DFT results

rev-vdW-DF2 run on ScBN2 (space group Pmma) finished: heat of formation = -0.98 eV/atom
PET-OMAD-S (machine-learned potential) run on tetragonal Ge3Si (space group #115) finished: bulk modulus = 70 GPa
MACE-MPA-0 (machine-learned potential) run on orthorhombic WVO4 (space group #65), +1% biaxial strain in the (010) plane (remark: doubtful: it relaxed to a cell whose proportions differ from the given one's by over 8%) finished: strain energy E_s = 3.125 meV per atom, average of the two in-plane principal stresses (tension taken as positive) = 4.266 GPa
SevenNet-l3i5 (machine-learned potential) run on Ga4P3As (space group P-4m2), -0.8% biaxial strain in the (001) plane finished: strain energy E_s = 0.887 meV per atom, average of the two in-plane principal stresses (tension taken as positive) = -0.831 GPa
PBE+U run on orthorhombic TlNiZrF7 (space group #63) finished: magnetic moment per atom = 0.20 μB per atom
DFT (LDA) run on tetragonal VTaO4 (space group #109) finished: D(E) averaged from about 0.4 eV below to about 0.4 eV above E_F = 0.381 states/eV per atom, spin polarization P close to the Fermi level = 85.18 %, largest atomic spin magnetic moment = 1.696 μ_B
DFT-PBE run on orthorhombic InAuO (space group #67) finished: volume = 21.8 A^3/atom
DFT-PBE run on hexagonal Nd9Mo4Fe (space group #194) finished: lattice parameter a = 9.785 Å, unit cell dimension c = 8.855 Å
PBE+D3(BJ) run on rhombohedral Ta2SSe3 (space group #160), +3% biaxial strain in the (0001) plane finished: lattice parameter a = 6.996 Å, unit cell dimension c = 18.34 Å, density ρ = 8.087 g cm⁻³, mean nearest-neighbour (NN) spacing = 2.548 Å, shortest center-to-vertex distance in the S coordination polyhedron = 2.467 Å, longest center-to-vertex distance in the S coordination polyhedron = 2.472 Å
DFT (r2SCAN) run on HfWO4 (space group P4/mmm) finished: D(E) averaged from about 0.2 eV below to about 0.2 eV above E_F = 0.646 states/eV per atom
DFT-PBE run on wurtzite SiGe, +1.6% biaxial strain in the (10-10) plane finished: strain energy E_s = 6.093 meV per atom, average of the two in-plane principal stresses (tension taken as positive) = 2.687 GPa
PET-OMat-S (machine-learned potential) run on NaMnO2 (space group P-1), -0.5% uniaxial strain along [001] finished: volume = 11.3 A^3/atom; vs measured: unstrained NaMnO2 (C2/m): volume 10.70 Å³/atom (diffraction)
PET-OMAD-S (machine-learned potential) run on trigonal GaB2N2As (space group #156) finished: heat of formation = -0.27 eV/atom
DFT (LDA) run on monoclinic AgCo2Al3 (space group #10) finished: D(E) averaged from about 0.2 eV below to about 0.2 eV above E_F = 0.543 states/eV per atom
DFT-PBEsol run on orthorhombic SrCaPI (space group #25) finished: volume = 41.3 A^3/atom
DFT-PBEsol run on rhombohedral In4PAs3 (space group #160), at 1 GPa finished: ΔV/V = -1.633 %
PET-OMAD-S (machine-learned potential) run on orthorhombic In2BP2As (space group #44) finished: lowest optical phonon frequency at Γ (imaginary shown as negative) = 69.60 1/cm
RPBE run on AgCu5Pb2 (space group Amm2) (remark: doubtful: it includes the strain energy of another functional's geometry) finished: heat of formation = 0.17 eV/atom
PET-OMat-S (machine-learned potential) run on hexagonal Zr4LiAlC2 (space group #187) finished: Voigt–Reuss–Hill shear modulus = 33.01 GPa, E_VRH = 84.83 GPa, elastic constant C11 = 195.4 GPa, elastic constant C12 = 57.42 GPa, elastic constant C13 = 23.80 GPa, elastic constant C33 = 72.21 GPa
PET-OMAD-S (machine-learned potential) run on orthorhombic Pt4GeSi3 (space group #26) finished: bulk modulus = 180 GPa
DFT-PBEsol run on orthorhombic HfSnS4 (space group #65) finished: density ρ = 5.235 g cm⁻³, mean nearest-neighbour (NN) spacing = 2.498 Å, lattice parameter a = 8.452 Å, b lattice parameter = 8.590 Å, unit cell dimension c = 3.717 Å, mean S-site bond distance (CN = 3) = 2.529 Å
DFT-PBEsol run on monoclinic Sc2InAl3Cd3O12 (space group #8) finished: volume = 12.0 A^3/atom
PET-OMat-S (machine-learned potential) run on stishovite (silica), at 5 GPa finished: Voigt–Reuss–Hill shear modulus = 197.8 GPa, E_VRH = 483.4 GPa, elastic constant C11 = 391.0 GPa, elastic constant C12 = 211.9 GPa, elastic constant C13 = 191.2 GPa, elastic constant C33 = 712.2 GPa; vs measured: SiO2 (P42/mnm) at ambient pressure: shear modulus 228 GPa (Brillouin scattering), Young's modulus 536.2 GPa (single crystal, Hill average of measured single-crystal constants), C11 455 GPa (single crystal, Brillouin scattering), C13 192 GPa (single crystal, Brillouin scattering); SiO2 (stishovite (rutile structure), P42/mnm) at ambient pressure: C12 211 GPa (298 K), C33 776 GPa (298 K)
PET-OMAD-S (machine-learned potential) run on tetragonal GaAlPSb (space group #119) finished: speed of sound (longitudinal, polycrystalline) = 5.015 km s⁻¹, aggregate shear-wave velocity V_S = 2.794 km s⁻¹, elastic Debye temperature θ_D = 320.1 K
PET-OMat-S (machine-learned potential) run on rock-salt scandium nitride, +1.12% shear strain between [110] and [001] (remark: without LO-TO splitting) finished: highest phonon wavenumber at q = 0 (without LO–TO splitting) = 280 1/cm; vs measured: ScN (Fm-3m): highest zone-centre phonon 340.7 cm⁻¹ (film, spectroscopic ellipsometry)
DFT-PBEsol run on monoclinic B2Nb2SO7 (space group #8), -1% biaxial strain in the (010) plane finished: longest center-to-vertex distance in the S coordination polyhedron = 1.875 Å, (010) out-of-plane strain = 0.389 %
DFT-PBEsol run on tetragonal W2CrO9 (space group #123) finished: volume = 13.2 A^3/atom
PET-OMat-S (machine-learned potential) run on Cd3SeTe2 (space group Imm2), on the lattice of Hg3SeTe2 finished: Voigt–Reuss–Hill shear modulus = 14.14 GPa, E_VRH = 37.17 GPa, ν_VRH = 0.315, speed of sound (longitudinal, polycrystalline) = 3.130 km s⁻¹, aggregate shear-wave velocity V_S = 1.628 km s⁻¹, elastic Debye temperature θ_D = 166.1 K
GW (G0W0 from PBE) run on trigonal Zn4S3Se (space group #156) finished: calculated band gap E_g = 2.78 eV
PET-OMAD-S (machine-learned potential) run on CsSb2 (space group Fd-3m) finished: bulk modulus = 37 GPa
DFT-PBEsol run on Ta5MoN6 (space group P-31m) finished: D(E) averaged from about 0.4 eV below to about 0.4 eV above E_F = 0.304 states/eV per atom
PBE+D3(BJ) run on Hf3S2Se3Te (space group P3m1), +1.2% biaxial strain in the (0001) plane finished: volume = 24.4 A^3/atom